DFT results

G0W0 with spin-orbit coupling predicts that TlSeH (P4/nmm, tetragonal) has a calculated band gap of 1.8 eV.

vdW-DF-cx gives gallium(II) sulfide (GaS) (R-3m, rhombohedral) a V/N of 22 Å³/atom. Experiment gives GaS (P63/mmc) a volume of 21.57 Å³/atom (diffraction).

derived from HSE06 and from r2SCAN's bands fitted to HSE06's (with spin-orbit coupling) gives ZnIn2Te4 (I-4) (temperature: 300, bands: hse06, carriers: electrons, doping: 19) a calculated E_gap with SO coupling of 1.45 eV. In the lab, ZnIn2Te4 (I-4) shows a band gap of 1.4 eV (indirect, photoconductivity).

r2SCAN meta-GGA gives CaY2SbPo2 (P-3m1, trigonal) an electrical resistivity of a square nanowire 8 nm wide at 300 K (r2SCAN) of 51.8 uOhm cm.

r2SCAN meta-GGA predicts that lithium indium tungstate (LiInW2O8) (C2/c, monoclinic) has a calculated band gap of 3.6 eV.

r2SCAN+D4 predicts that PSCl (Cm, monoclinic) has a V/N of 28 Å³/atom.

r2SCAN, from the optical spectrum gives HfMoP (P-62m, hexagonal) a Drude plasma frequency of 2.58 eV.

r2SCAN+rVV10 gives La6Ge2I5Br2 (C2/m, monoclinic) a magnetization M of 0.0 μ_B/atom.

r2SCAN meta-GGA predicts that tetragonal ZrOS (P4/nmm) has a formation enthalpy of -2.8 eV per atom.

r2SCAN meta-GGA predicts that L11 PtCu (R-3m) has a calculated density of 15.68 g/cm3, an energy above the convex hull of competing phases of -21 meV atom⁻¹ and a density of states at the Fermi level of 0.37 per eV per atom. In the lab, PtCu (rhombohedral mineral, R-3m) shows a density of 15.63 g/cm³ (calculated from X-ray cell).

r2SCAN meta-GGA predicts that Mg2PdIn2 (P4mm, tetragonal) (wavelength: 633, thickness: 10) has a color coordinate b* of 1, a C*_ab of 1, a solar absorptance of a flat surface of 15 %, a daylight transmittance at a film thickness of 10 nm of 19 %, a hyperbolic bandwidth of 0.00 eV and a reflectance difference between polarizations at 633 nm of 1 points.

r2SCAN+rVV10 gives RbSrI3 (R-3, rhombohedral) a modulus of rigidity (G) of 3.2 GPa and an E-modulus of 8.8 GPa.

r2SCAN, from the Fermi surface predicts that antiperovskite Co3SnN has a ⟨ω_p⟩ of 3.08 eV.

r2SCAN+rVV10 gives CdIn2Te2 (Cmc21, orthorhombic) a calculated density of 5.89 g/cm3, an energy above the convex hull of competing phases of 122 meV atom⁻¹ and an atomisation energy per atom of 2.59 eV per atom.

r2SCAN, from the Fermi surface predicts that Sr2InN (Cmcm, orthorhombic) has a ⟨ω_p⟩ of 2.55 eV.

r2SCAN+rVV10 predicts that Pb2PoTe (P4/mmm, tetragonal) has a V/N of 35 Å³/atom.